According to r2SCAN, In2C (P-3) has a volume of 22.3 Å³/atom. At the r2SCAN level, Pd3Te2 (Ia-3d) shows a volume of 22.1 Å³/atom. At the LDA level, WTi5 (C2/m) shows a volume of 15.7 Å³/atom. According to r2SCAN, Ta2Ru3Sr5KO18 (R3) has a volume of 12.8 Å³/atom. According to r2SCAN+U, Cu2ZnNiO5 (P-1) has a volume of 9.9 Å³/atom. According to r2SCAN+U, Hf2NiO6 (I4/mmm) has a volume of 9.8 Å³/atom. At the r2SCAN level, MgHfVN3 (C2/m) shows a volume of 10.3 Å³/atom. According to r2SCAN+U, In2NiO5 (C2/m) has a volume of 11.3 Å³/atom. In the lab, SrB4O7 (Pmn21) shows a volume of 8.37 Å³/atom (diffraction). According to HSE06, SrB4O7 (strontium tetraborate) (Pmn2_1) has a volume of 8.4 Å³/atom. At the r2SCAN+rVV10 level, W2InYN6 (Pmc2_1) shows a volume of 12.2 Å³/atom. At the r2SCAN+rVV10 level, Bi2SiTe5 (C2/m) shows a volume of 33.5 Å³/atom. At the r2SCANh level, V2SbO6 (P4_2/mnm) shows a volume of 10.5 Å³/atom.